Compound; Space group; Case; Functional; Remark; Result; experiment
rock-salt SrO; Fm-3m, #225; -; PBE+D3; -; mean electron effective mass 0.51 electron masses; electron mass = 0.77 m_e (polaron, Hall mobility)
L10 NiFe; P4/mmm; -; PET-OMat-S (machine-learned potential); -; lowest optical phonon at the zone centre (negative if imaginary) 203.4 cm⁻¹; -
trigonal Ga3AlIn2N6; P31m, #157; -; DFT (LDA); -; mean electron effective mass 0.15 electron masses; -
trigonal Cu2CdSnS4; P-3m1, #164; at 5 GPa; DFT (PBEsol); doubtful; density of states at the Fermi level 0.549 states/eV per atom; -
Sc2YN3; I4/mmm; on the lattice of Sc2InN3; DFT (PBEsol); -; "density of states within about 0.2 eV of the Fermi level 0.033 states/eV per atom; shear modulus (Hill average) 164.8 GPa; Young's modulus (Hill average) 401.3 GPa; elastic constant C11 462.1 GPa; elastic constant C12 157.7 GPa; elastic constant C13 108.6 GPa"; -
scheelite-type AgReO4; -; +3.6% biaxial strain in the (100) plane, other dimensions held; HSE06@PBE; -; calculated band gap 4.08 eV; -
orthorhombic Ta3W2C5; Immm, #71; -1% biaxial strain in the (001) plane; MACE-MPA-0 (machine-learned potential); -; "energy relative to the unstrained cell 4.472 meV/atom; mean in-plane stress, positive in tension -6.665 GPa"; -
Ge3Si; R3m; -3% biaxial strain in the (10-10) plane; GFN1-xTB (tight binding); -; volume 22.9 Å³ per atom; -
trigonal HfSiC2; P3m1, #156; -; PET-OMat-S+D3(BJ) (machine-learned potential); -; bulk modulus 171 GPa; -
tetragonal LaYSc2O6; I-42m, #121; +0.5% biaxial strain in the (110) plane; DFT (PBEsol); -; "energy relative to the unstrained cell 0.591 meV/atom; mean in-plane stress, positive in tension 1.785 GPa"; -
PbBPF10; P-62m; -; DFT (PBEsol); -; volume 14.1 Å³ per atom; -
anti-CdCl2-type Cs2O; -; -; DFT (PBEsol); -; volume 33.7 Å³ per atom; volume = 33.10 Å³/atom (diffraction)
trigonal SbGaP2; P3m1, #156; -; PBE+D3(BJ); -; "density 4.201 g/cm³; mean distance to the nearest neighbour 2.431 Å; lattice constant a 3.812 Å; lattice constant c 7.961 Å; mean distance from the P site to its first shell of neighbours 2.466 Å"; -
tetragonal Pb2FeNbO6; P4/mmm, #123; -; DFT (r2SCAN); -; formation energy -1.97 eV per atom; -
W2SSe3; P3m1; +0.75% biaxial strain in the (0001) plane; DFT (LDA); -; calculated smallest direct gap 1.213 eV; -
CdPtF6; R-3; -; HSEsol; -; calculated smallest direct gap 4.134 eV; -
LaCuSTe; P21/c; -; rev-vdW-DF2; -; calculated band gap 0.43 eV; -
orthorhombic YScAl2N4; Pmm2, #25; -; DFT (PBE); -; volume 10.9 Å³ per atom; -
tetragonal PbZrO3; I4/mcm, #140; -; DFT (PBEsol); -; calculated band gap 2.02 eV; -
orthorhombic Si2N2O; Cmc21, #36; -; DFT (PBE); -; static dielectric constant 6.2; static permittivity = 6.17 (dielectric measurement at 1 MHz)
Cu2O; Pn-3m; +3% uniaxial strain along [110]; DFT (PBEsol); doubtful; uniaxial stress, positive in tension 0.293 GPa; -
BiSb; P63mc; -; AM05; -; volume 41.4 Å³ per atom; -
tetragonal ScMn2AlC; P4/mmm, #123; no spin; DFT (PBEsol); -; "lattice constant a 3.811 Å; lattice constant c 4.269 Å; density 5.190 g/cm³; mean distance to the nearest neighbour 2.109 Å"; -
MnGaAlSe4; -; sheet; DFT (PBE); -; "density of states within about 0.2 eV of the Fermi level 0.253 states/eV per atom; spin polarisation near the Fermi level 23.44 %; largest spin moment on one atom 4.041 μB"; -
orthorhombic B3N2P; Imm2, #44; +1.6% uniaxial strain along [100]; DFT (LDA); doubtful; hole mass (harmonic mean over directions) 0.354 m_e; -
monoclinic Ti5NbN6; C2/m, #12; +3% biaxial strain in the (001) plane; GFN1-xTB (tight binding); -; "energy relative to the unstrained cell 19.82 meV/atom; mean in-plane stress, positive in tension 11.30 GPa"; -
orthorhombic MoCoB; Pnma, #62; -; LAK; -; density of states within about 0.4 eV of the Fermi level 0.464 states/eV per atom; -
cubic Li2RhGa; F-43m, #216; +3% biaxial strain in the (001) plane, other dimensions held; DFT (PBEsol); doubtful; energy relative to the unstrained cell 12.85 meV/atom; -
orthorhombic W3MoS8; Imm2, #44; +2% uniaxial strain along [100], other dimensions held; revTPSS; -; calculated smallest direct gap 1.557 eV; Mo0.25W0.75S2 (alloy, P63/mmc): band gap = 2.27 eV (1 layer, 300 K, scanning tunnelling spectroscopy)
monoclinic Pt8GeSi7; Pm, #6; -1.5% biaxial strain in the (010) plane; DFT (PBEsol); -; calculated band gap 0.00 eV; -
orthorhombic TaVS5; Pmm2, #25; +1.5% shear strain between [100] and [010]; PBE+D3(BJ); -; "mean distance to the nearest neighbour 2.237 Å; shortest distance from Ta to its first shell of neighbours 2.342 Å; longest distance from Ta to its first shell of neighbours 2.395 Å"; -
monoclinic AgAlSSe; Cc, #9; -; PET-OMat-S (machine-learned potential); -; bulk modulus 57 GPa; -